DFT results

Task: estimate the PET-MAD-S 1.6 (machine-learned potential) result for Pt3TiSi3Ge (Pm) (remark: without LO-TO splitting).
Answer: ω_max(Γ) 380 cm-1

Task: estimate the PBE+D3(BJ) result for 2H-WSe2 (P63/mmc) (+1.6% biaxial strain in the (0001) plane) (remark: without LO-TO splitting).
Answer: ω_max(Γ) 301 cm-1
Experimentally, unstrained WSe2 (P63/mmc) has a highest zone-centre phonon of 310 cm⁻¹ (resonant Raman scattering).

Task: estimate the PBEsol+D3(BJ) result for InBP2 (P-4m2) (remark: without LO-TO splitting).
Answer: ω_max(Γ) 650 cm-1

Task: estimate the PET-MAD-S 1.6+D3(BJ) (machine-learned potential) result for cubic potassium metaniobate (remark: without LO-TO splitting).
Answer: ω_max(Γ) 454 cm-1
As measured, it has a highest zone-centre phonon of 826 cm⁻¹ (cubic, 710 K, LO3 mode, IR reflectance).

Q: What does rev-vdW-DF2 give for HfSSe (P3m1) (-3% biaxial strain in the (0001) plane) (remark: without LO-TO splitting)?
A: The ω_max(Γ) is 312 cm-1.

Q: What does SevenNet-0 (machine-learned potential) give for ordered Hf0.5Zr0.5GeSe4 (C222) (remark: doubtful: it relaxed to a cell whose proportions differ from the given one's by over 8%; without LO-TO splitting)?
A: The ω_max(Γ) is 229 cm-1.

Q: What does PET-OMAD-S (machine-learned potential) give for NiAs2 (nickel diarsenide) (C2/c) (remark: without LO-TO splitting)?
A: The ω_max(Γ) is 318 cm-1.

Task: estimate the PET-MAD-S 1.6 (machine-learned potential) result for LiInO (P4/mmm) ((110) biaxial strain, ε_∥ = +1.6%, ε_⊥ = 0) (remark: without LO-TO splitting).
Answer: ω_max(Γ) 365 cm-1